Simulation summary

We ran revPBE+D3 on NaV2O4 (space group C2/c) and found that its theoretical band gap is 0.00 eV.
We ran PBEsol, harmonic, on the crystal relaxed again in that on rutile MnF2 (space group P42/mnm) and found that its highest Γ-point phonon frequency including LO-TO splitting is 469 1/cm.
In experiments on TmPO4 (I41/amd), the bulk modulus is 144 GPa (zircon, 300 K, high-pressure XRD). We ran r2SCAN+D4 on zircon-type thulium phosphate and found that its compression modulus is 169 GPa.
We ran RPBE on Ti<sub>2</sub>Na<sub>2</sub>As<sub>2</sub>O (space group I4/mmm) and found that its compressional wave velocity v<sub>p</sub> is 5.20 km/s, its transverse acoustic velocity is 3.05 km/s and its Debye temperature is 369 K.
We ran r2SCANh on manganese germanium diphosphide (MnGeP<sub>2</sub>) (space group I-42d) and found that its local spin moment on Mn is 4.12 μ_B.
When CaMgSi2O6 (C2/c) is measured, the shear modulus is 73 GPa (powder, ultrasonic interferometry), the Young's modulus is 170 GPa (diopside, sintered bioceramic) and the Poisson's ratio is 0.26 (diopside, polycrystal, quasi-isotropic average). We ran BEEF-vdW on diopside (CaMgSi2O6) (space group C2/c) and found that its isotropic shear modulus is 65.2 GPa, its tensile modulus (isotropic) is 160 GPa, its polycrystalline Poisson's ratio ν is 0.231, its stiffness matrix element C11 is 187 GPa, its stiffness matrix element C12 is 62.0 GPa and its stiffness matrix element C13 is 48.4 GPa.
Measurements on Tl6SeI4 (P4/mnc) find a formation enthalpy of -609.7 kJ/mol (298 K, EMF). When thallium selenoiodide (Tl<sub>6</sub>SeI<sub>4</sub>) (space group P4/mnc) is calculated with LAK, the ΔH<sub>f</sub> is -0.77 eV/atom.
Measurements on I (Cmce) find a Debye temperature of 106 K (measured at about half the Debye temperature). When orthorhombic iodine is calculated with r2SCAN+D4, the compressional wave velocity v<sub>p</sub> is 2.10 km/s, the transverse acoustic velocity is 1.24 km/s and the Debye temperature is 105 K.
In experiments on CuI (F-43m), the electronic permittivity is 4.84. When gamma-copper(I) iodide (space group F-43m) is calculated with PBE+D3, the electronic dielectric constant is 6.47.
We ran rVV10 on orthorhombic silicon diselenide and found that its theoretical direct band gap is 1.54 eV.
When delafossite AgInO2 (space group R-3m) is calculated with vdW-DF-cx, the ΔH<sub>f</sub> is -1.10 eV/atom.
In the lab, SbSeI (Pnma) shows a = 8.708, b = 4.131, c = 10.422 Å (on the paper's own axes). When antimony selenoiodide (SbSeI) (space group Pnma) is calculated with vdW-DF2, the lattice parameter a is 9.305 Å, the lattice constant b is 4.347 Å and the c is 11.139 Å.
When galenobismutite (Bi<sub>2</sub>PbS<sub>4</sub>) is calculated with rev-vdW-DF2, the ΔH<sub>f</sub> is -0.48 eV/atom.
Experimentally, TiH2 (Fm-3m) has a formation enthalpy of -130.3 kJ/mol (reaction calorimetry with H2 gas at 323 K). We ran BEEF-vdW, with its ensemble's spread on δ-titanium hydride (space group Fm-3m) and found that its ΔH<sub>f</sub> is -0.39 eV/atom.
Experiment gives Cr2N (P-31m) a formation enthalpy of -126 kJ/mol (298 K). We ran revTPSS on Cr2N (space group P-31m) and found that its ΔH<sub>f</sub> is -0.39 eV/atom.
As measured, BaClF (P4/nmm) has a bulk modulus of 45 GPa (powder, high-pressure X-ray diffraction). When matlockite-type BaClF (space group P4/nmm) is calculated with revPBE, the compression modulus is 35 GPa.